Calculated properties

1. indium monosulfide (InS) [Pnnm, #58]: r2SCAN meta-GGA theoretical Eg 1.79 eV; vs observed: band gap = 1.9 eV (single crystal, 300 K, optical measurements)
2. Ir10Au22Be15 [Pm]: r2SCAN meta-GGA theoretical Eg 0.00 eV
3. LiInC2 [R-3m]: r2SCAN meta-GGA theoretical Eg 0.00 eV
4. CdAl31As31Po [R3m, #160]: r2SCANh theoretical Eg 1.95 eV
5. TlHf2GeTe2 [P63/mmc, #194]: r2SCAN+rVV10 theoretical Eg 0.00 eV
6. In4SnTe4 [Pa-3]: HSE06 hybrid DFT theoretical Eg 1.37 eV
7. Ba5Al4Ge2O7 [P-31c, #163]: HSE06 hybrid DFT theoretical Eg 0.79 eV
8. CuMg4O5 [I4/m, #87]: r2SCAN+U theoretical Eg 1.85 eV
9. RhTaO4 [Cmm2, #35]: HSE06 hybrid DFT theoretical Eg 1.77 eV
10. MgSi2C2 [R-3m]: DD-r2SCANH theoretical Eg 1.09 eV
11. Bi2O2(SO4) [C2/c, #15]: r2SCAN+rVV10 theoretical Eg 3.32 eV
12. C3AsN3F8 [C2/c, #15]: HSE06+D3 theoretical Eg 6.27 eV